In experiments on unstrained GaSe (P63/mmc), the volume is 24.24 Å³/atom (diffraction). According to r2SCAN+D3(BJ), gamma-GaSe in R3m (-2% uniaxial strain along [1-100]) has a volume of 24.3 Å3/atom.
At the PET-OMat-S (machine-learned potential) level, Cs₂NaTaTe₄ in I4̄2m shows a volume of 43.7 Å3/atom.
At the PBEsol+D3(BJ) level, Mg₂Zn₂S₃Te in Cmmm shows a volume of 17.8 Å3/atom.
According to CHGNet 0.3.0+D3(BJ) (machine-learned potential), GaAl₃N₄ in R3m (+2% isotropic strain within the (0001) plane) has a volume of 10.9 Å3/atom.
According to HSE, Ni₃In₂Ge in P6/mmm has a volume of 16.0 Å3/atom.
In the lab, Bi2WO6 (Pca21) at ambient pressure shows a volume of 13.53 Å³/atom (296 K, diffraction). According to r²SCAN, bismuth tungstate (Bi₂WO₆) in Aea2 (under an applied pressure of 2 GPa) has a volume of 13.6 Å3/atom.
At the r²SCAN level, TaAsO₅ in P4/nmm shows a volume of 12.8 Å3/atom.
According to OFR2, Li₂HfZnIn₂ in I4mm has a volume of 17.6 Å3/atom.
According to mBEEF, MgNi₂Al in P4/mmm (+0.75% axial strain in the [110] direction) has a volume of 12.6 Å3/atom.
At the LDA level, ScAl₃N₄ in P3m1 (-1% isotropic strain within the (0001) plane) shows a volume of 11.0 Å3/atom.
At the LDA level, InBSb₂ in P4̄m2 (-0.8% axial strain in the [001] direction) shows a volume of 24.4 Å3/atom.
According to r²SCAN, Mg₄GeSe₅ in I4/m (+1.5% isotropic strain within the (001) plane) has a volume of 21.4 Å3/atom.
According to MACE-MPA-0 (machine-learned potential), Zr₂Ag₂GaAl in P6̄m2 has a volume of 18.6 Å3/atom.
At the B3LYP level, CsIrS2 in P63/mmc shows a volume of 23.5 Å3/atom.
According to GGA-PBEsol, CdAsP in I2₁2₁2₁ has a volume of 23.0 Å3/atom.
According to PBEsol+D3(BJ), Cs₂RbKF₄ in P2/m has a volume of 22.4 Å3/atom.
At the HSE level, CdHg₃Te₄ in Amm2 shows a volume of 37.2 Å3/atom.
At the LDA level, B₂AsSb in R3m shows a volume of 15.4 Å3/atom.
According to PET-OMAD-S (machine-learned potential), Sc₂SbAs in P4/mmm has a volume of 22.2 Å3/atom.
According to GGA-PBEsol, Cd₂Zn₂S₃Se in Cmm2 has a volume of 22.6 Å3/atom.
At the r²SCAN level, Ta₂Nb₃V in R3̄m shows a volume of 17.6 Å3/atom.
According to GGA-PBEsol, Ba2N2H in C2/c has a volume of 19.8 Å3/atom.
According to GGA-PBEsol, RbTlPdF₃Br in Pm has a volume of 22.2 Å3/atom.
At the GGA-PBEsol level, ZnCdSn3O8 in Cm (+1.5% uniaxial strain along [010]) shows a volume of 13.1 Å3/atom.